DFT results

Crystal; Symmetry; Case; Method; Remark; Computed direct band gap [eV]; measured
Zn3CO; R32; -; rev-vdW-DF2; -; 1.408; -
SiO2; P42/mnm; at the lattice parameters of GeO2; AM05; -; 2.550; -
BAlN2; C2; -; HSE06@PBE; -; 4.032; -
Be2ZnCd3Se6; P1; -; WC; -; 1.226; -
wurtzite MgO; P63mc; +0.75% biaxial strain in the (0001) plane; GW (G0W0@PBE); -; 5.458; unstrained MgO (Fm-3m): band gap = 7.8 eV
Hf3SnSe8; P-3m1; -; r2SCAN+rVV10; -; 1.269; -
HfSnO4; P21/c; -; HSE06@PBE; -; 4.396; -
HfSi3O8; Fmm2; at 3 gigapascals; PBE; -; 4.970; -
K2WO4; C2/m; at 6 gigapascals; r2SCANh; -; 6.494; -
AlGaAsP; Pmm2; (010) biaxial strain, ε = -2.4%; HSE06@PBE; -; 1.728; -
B5P3As2; R3m; uniaxial [0001] strain of -1.5%; MS2; -; 3.066; -
zinc-blende GeC; -; -; GW (G0W0@PBEsol); -; 4.357; -
Ge5Si3; Pmm2; -0.75% uniaxial strain along [100]; HSE06@PBE; -; 1.122; -
BN; Fmm2; -; GW (G0W0@PBE); -; 6.231; BN (hexagonal layered, P63/mmc): smallest direct gap = 6.36 eV (film, 300 K, photocurrent excitation spectroscopy)
Pb2HgB2O6; R-3m; -; HSE06@PBE; -; 3.452; -
Pb2ZrTiO6; R3m; -; PBEsol; -; 2.726; -
As2Te3; -; sheet, +0.8% biaxial strain in its plane; PBE0@PBE; -; 1.744; -
In2TeSe; -; ultrathin sheet; PBEsol; -; 1.478; -
MoSSe; P63mc; (0001) biaxial strain, ε = +2.25%; HSE06@PBE; -; 1.820; -
NaNbO3; R3m; -; GW (G0W0@PBE); -; 4.899; NaNbO3 (Pbcm): smallest direct gap = 4.45 eV (295 K, spectroscopic ellipsometry)
KLaZr2O6; I-42m; (001) biaxial strain, ε = -2.4%; LAK; -; 4.572; -
Ge2Si3; C2/m; -; GFN1-xTB (tight binding); -; 0.658; -
Rb2O6IBr; R3m; (10-10) biaxial strain, ε = +0.5%; HSE06@PBE; -; 4.649; -
moschelite (HgI); I4/mmm; -; HSE03; -; 2.453; -
Mg3SeTe2; P3m1; (0001) biaxial strain, ε = +0.5%; HSE06@PBE; -; 2.678; -
WMoS4; R3m; uniaxial [1-100] strain of +1.5%; GFN1-xTB (tight binding); doubtful: it relaxed to a cell whose proportions differ from the given one's by over 8%; 1.120; unstrained Mo0.5W0.5S2 (alloy, P63/mmc): smallest direct gap = 1.86 eV (300 K, A exciton transition energy, exciton binding not added)
In2GaAlO6; R3; uniaxial [1-100] strain of -2.25%, laterally clamped; HSE06@PBE; -; 3.932; -
chlorargyrite (AgCl); -; +4.5% shear, axes [001] and [110]; GW (G0W0@PBE); -; 4.127; unstrained AgCl (Fm-3m): smallest direct gap = 5.15 eV (single crystal, direct transition at zone centre)
zinc-blende AlP; F-43m; +1% biaxial strain in the (111) plane; GW (G0W0@PBE); -; 3.886; unstrained AlP (F-43m): smallest direct gap = 3.6 eV (298 K)
Ge3Si7; Imm2; -; optB86b-vdW; -; 0.423; -
ZrSiC2; R3m; -; GLLB-SC; -; 2.083; -
3R-GaSe; -; (0001) biaxial strain, ε = -1%; PBE0@PBE; doubtful: the step to a band edge, which was taken from another method's bands, may not hold here; 2.280; unstrained GaSe (R3m): band gap = 2.0 eV